First-principles data

compound, space group, case, theory, remark, result, expt.
beta-SiC, -, "(1 1 0) facet, H-terminated 6.2 Å slab", RPBE, -, electron affinity χ 2.44 eV, -
trigonal HgCdTe₂, No. 156, "(112̄0) facet, 9.2-Å-thick slab", DFT-LDA, -, electron affinity χ 4.39 eV, -
MgGeN2, R3m, "C substituting for N (next to 1 Ge), 1 in 32", r2SCAN meta-GGA, "doubtful: the moment doesn't fit the electron count, so bands are partly filled on this k-mesh", theoretical largest spacing between adjacent energy levels near the Fermi level 0.370 eV; theoretical gap between the highest occupied and lowest unoccupied levels 0.000 eV, "MgGeN2 (Pna21): band gap 4.28 eV (film, optical transmittance)"
orthorhombic TiHfGe₂Si₂, No. 22, "(1 1 0) facet, 6.5-Å-thick slab", DFT (PBE), -, density of states within about 0.2 eV of the Fermi energy 0.442 states/eV per atom, -